formula, space group, case, theory, remark, result, experiment
BaSrCa2O2Te2, "P3m1, no. 156", (0001) plane strained biaxially by +1.2%, r2SCAN+D4, -, "energy relative to the unstrained cell 1.421 meV/atom; mean in-plane stress, positive in tension 0.634 GPa", -
CdHg4SeTe4, "R3m, no. 160", -, r2SCAN meta-GGA, -, lattice constant a 4.597 Å; lattice constant c 56.09 Å; density 7.300 g/cm³; mean distance to the nearest neighbour 2.788 Å; shortest distance from Hg to its first shell of neighbours 2.756 Å; longest distance from Hg to its first shell of neighbours 2.850 Å, -
B2 LiPd, -, (111) plane strained biaxially by +2%, DFT (PBEsol), -, "density of states within about 0.2 eV of the Fermi level 0.354 states/eV per atom; mean Fermi velocity 7.533 10⁵ m/s; energy relative to the unstrained cell 4.916 meV/atom; mean in-plane stress, positive in tension 3.138 GPa", -
GaAlPN, P3m1, -, DFT (PBEsol), -, bulk modulus 110 GPa, -
Pt3Al, "Fm-3m, no. 225", using the Cu3Al cell parameters, SCAN, -, density of states within about 0.2 eV of the Fermi level 0.502 states/eV per atom; mean Fermi velocity 4.413 10⁵ m/s, -
SiGe5, P63mc, -, DFT (PBEsol), -, volume 22.2 Å³ per atom, -
CaSrICl3, R3m, -, HSE06+BSE, -, binding energy of the lowest direct exciton 0.675 eV; refractive index at 589 nm with excitons 1.960, -
AlSiS, "R-3m, no. 166", -, AFQMC, -, cohesive energy 4.503 eV/atom, -
boron monoselenide (BSe), "R-3m, no. 166", (0001) plane strained biaxially by -0.8%, HSE06+D3(BJ), -, "theoretical smallest direct gap 4.006 eV; energy relative to the unstrained cell 2.201 meV/atom; mean in-plane stress, positive in tension -2.715 GPa", -
3R-molybdenum disulfide, "R3m, no. 160", -, r2SCAN+D3(BJ), without LO-TO splitting, top optical phonon 471 cm⁻¹, "MoS2 (P63/mmc): highest zone-centre phonon 470 cm⁻¹ (300 K, infrared reflectivity)"
Ir6Zn3Zr2Al, Immm, -, r2SCAN meta-GGA, -, density 14.48 g/cm³; mean distance to the nearest neighbour 2.618 Å; lattice constant a 4.387 Å; lattice constant b 6.230 Å; lattice constant c 13.08 Å; mean distance from Al to its 8 nearest neighbours 2.587 Å, -
triclinic La2W2O9, -, -, MGGAC, -, theoretical smallest direct gap 3.609 eV, -
Ac2YTl3Te6, "C2/m, no. 12", -, DFT (PBEsol), -, volume 36.6 Å³ per atom, -
Hf2PtNiGe2, "P-4m2, no. 115", -, BLYP, -, volume 19.1 Å³ per atom, -
Sr4CuAu, "P4/mmm, no. 123", -, PET-OMat-S (machine-learned potential), -, elastic constant C11 29.46 GPa; elastic constant C12 28.19 GPa; elastic constant C13 10.18 GPa; elastic constant C33 47.33 GPa; elastic constant C44 -3.98 GPa, -
CaLa2Zn, "P4/mmm, no. 123", (100) plane strained biaxially by +0.8%, PBEsol+D3(BJ), -, "density of states within about 0.2 eV of the Fermi level 0.924 states/eV per atom; mean Fermi velocity 2.559 10⁵ m/s; energy relative to the unstrained cell 0.415 meV/atom; mean in-plane stress, positive in tension 0.333 GPa", -
SrLaPt2Sb2, "P-3m1, no. 164", -, SevenNet-l3i5 (machine-learned potential), -, elastic constant C44 19.11 GPa; Poisson's ratio (Hill average) 0.372; longitudinal speed of sound in a polycrystal 3.340 km/s; transverse speed of sound in a polycrystal 1.508 km/s; elastic Debye temperature 169.5 K, -
ZrTa2Mo6, "P-31m, no. 162", -, HSE06 hybrid DFT, -, energy of formation -0.04 eV per atom, -
CsMgAgS2, "Cmme, no. 67", (010) plane strained biaxially by -3%, AM05, -, "energy relative to the unstrained cell 8.091 meV/atom; mean in-plane stress, positive in tension -1.667 GPa", -
In2SbAs, "P3m1, no. 156", -, DFT (PBEsol), without LO-TO splitting, top optical phonon 203 cm⁻¹, -
AuAlSe2O8, "C2/m, no. 12", -, DFT (PBEsol), without LO-TO splitting, top optical phonon 922 cm⁻¹, -
PbBiO2F, "P21/m, no. 11", -, r2SCAN meta-GGA, -, lowest optical phonon at the zone centre (negative if imaginary) 47.35 cm⁻¹; mean electronic relative permittivity 4.622; long-wavelength refractive index (mean over directions) 2.150, -
CuPdIn, "C2/m, no. 12", -, DFT (PBEsol), -, volume 15.4 Å³ per atom, -
NaLiCdO2, "C2/m, no. 12", (001) plane strained biaxially by +0.75%, r2SCAN+D3(BJ), -, theoretical smallest direct gap 1.557 eV, -
GaAl3As4, "I-42m, no. 121", -, DFT (PBEsol), -, bulk modulus 72 GPa, -
β-cristobalite silica, "I-42d, no. 122", under +3.6% shear between [110] and [001], r2SCAN meta-GGA, -, theoretical smallest direct gap 6.483 eV, "unstrained SiO2 (P42/mnm): optical gap 8.75 eV (single crystal, 290 K, optical absorption threshold)"
Pd3MgCu2, P-3m1, -, DFT (PBEsol), -, bulk modulus 152 GPa, -
TiWSe2Te2, "P3m1, no. 156", -, rVV10, without LO-TO splitting, top optical phonon 300 cm⁻¹, -
Pt3Ag2, C2/m, -, DFT-LDA, -, density of states within about 0.4 eV of the Fermi level 0.791 states/eV per atom, -
ScGa2AlN4, Pmm2, +1% uniaxial strain along [100], TPSS, -, theoretical smallest direct gap 2.699 eV, -
HfZrO4, Pc, -1% biaxial strain in the (001) plane, DFT (PBEsol), -, volume 11.0 Å³ per atom, -
MgLu2IrO6, "R-3, no. 148", -, DFT (PBEsol), -, transverse speed of sound in a polycrystal 2.341 km/s; elastic Debye temperature 344.5 K, -